Within HSE, Ge4 S1 Se1 Sn4 Te6 in Pm, no. 6 (under biaxial strain of -1% in the (001) plane) is found to have a calculated band gap of 0.44 eV.
rock-salt ScSe in Fm-3m (-4.5% biaxial strain in the (111) plane, other dimensions held) was studied in r²SCAN, where its calculated band gap equals 0.00 eV.
Rb2SrCaAsP in Pm (+3% uniaxial strain along [100], other dimensions held) was studied in HSE, where its calculated band gap equals 1.75 eV.
Bi1 Ni3 Pd6 Sn2 in P3m1, no. 156 was studied in HSE03, where its calculated band gap equals 0.00 eV.
Within DSH, C5H4Br2OS2 in C2/c, no. 15 is found to have a calculated band gap of 4.76 eV.
B1 Ga2 N2 Sb1 in P3m1, no. 156 (cell parameters taken from Al2BN2Sb) was studied in HSE, where its calculated band gap equals 0.00 eV.
sodium monoxide in Fd-3m, no. 227 was studied in r2SCAN0, where its calculated band gap equals 3.14 eV.
Within r2SCANh, S1 Se2 Te2 Zn5 in P1, no. 1 (P1-type order, 39% pairs of dissimilar atoms) is found to have a calculated band gap of 2.19 eV.
Ge3Si in P21/m was studied in GGA-PBEsol, where its calculated band gap equals 0.00 eV.
Within HISS, S1 Se1 Te2 Ti2 in R3m, no. 160 is found to have a calculated band gap of 1.02 eV.
Within HSE, Nb8Cu in I4/mmm is found to have a calculated band gap of 0.00 eV.
In experiments on MgGeN2 (Pna21), the band gap is 4.28 eV (film, optical transmittance). magnesium germanium nitride in Cm, no. 8 was studied in PBEsol+D3, where its calculated band gap equals 1.44 eV.
Within PBE0, In5Ga2ScN8 in P3m1 is found to have a calculated band gap of 1.95 eV.
Within HSE06+D3(BJ), C8H8I4 in P2_1/c, no. 14 (+1% uniaxial strain parallel to [010]) is found to have a calculated band gap of 3.48 eV.
Hg2 Mg1 Pb2 Se5 in I-4m2, no. 119 was studied in GGA-PBEsol, where its calculated band gap equals 0.67 eV.
Within r²SCAN, V4Mo3Ru2 in P-3m1 (at 2 GPa) is found to have a calculated band gap of 0.00 eV.
C11H17NSe3 in P1, no. 1 was studied in GW (G0W0@r2SCAN), where its calculated band gap equals 5.10 eV.
Within r²SCAN, Cd3PbS2Te2 in R3m (on the lattice of Cd3HgS2Te2) is found to have a calculated band gap of 0.94 eV.
Within r2SCAN+rVV10, Al4 Cu1 Ni1 Rh2 in Amm2, no. 38 (cell parameters taken from Co2NiCuAl4) is found to have a calculated band gap of 0.00 eV.
Bi1 I6 In1 K2 in R3, no. 146 was studied in LDA, where its calculated band gap equals 0.78 eV.
Within AM05, Ga4 Mn1 Ni5 in P4/mmm, no. 123 (at a pressure of 5 GPa) is found to have a calculated band gap of 0.00 eV.
Within PBE0, Pb1 S1 Se1 Zn1 in P6_3mc, no. 186 (cell parameters taken from HgZnSSe) is found to have a calculated band gap of 1.78 eV.
Li2 S6 Si1 Tl2 in Cc, no. 9 was studied in r2SCANh, where its calculated band gap equals 2.34 eV.
Cs1 Mn1 O1 Se1 in P4/nmm, no. 129 was studied in PBEsol+U+SOC (remark: not the ground state), where its calculated band gap equals 0.00 eV.
In experiments on unstrained In (I4/mmm), the band gap is 0 eV (a metal, no gap). bct indium metal (+2% uniaxial strain parallel to [001]) was studied in r²SCAN, where its calculated band gap equals 0.00 eV.
Within BEEF-vdW, Bi2 S4 Sb1 in Imma, no. 74 (-2% uniaxial strain parallel to [100]) is found to have a calculated band gap of 0.00 eV.
RbVCl6 in C2/m was studied in sX-LDA, where its calculated band gap equals 1.75 eV.
Ta6ZrRu in I4/mmm (on the lattice of Ta6VRu) was studied in SCAN+rVV10, where its calculated band gap equals 0.00 eV.
Within HSE, Ba2 Ni1 P2 in I4/mmm, no. 139 (at a pressure of 1 GPa) (remark: doubtful) is found to have a calculated band gap of 0.78 eV.
Within GGA-PBEsol, Sr2YBiO2Te3 in Cm (+1.2% biaxial strain in the (001) plane) is found to have a calculated band gap of 1.72 eV.
F6 K1 Re1 in Fm-3m, no. 225 (+2% uniaxial strain parallel to [110]) was studied in WC, where its calculated band gap equals 0.00 eV.
C4H10N4O2 in P-1, no. 2 (at a pressure of 2 GPa) was studied in SCAN+rVV10 (remark: doubtful: the cell may not be fully relaxed), where its calculated band gap equals 5.18 eV.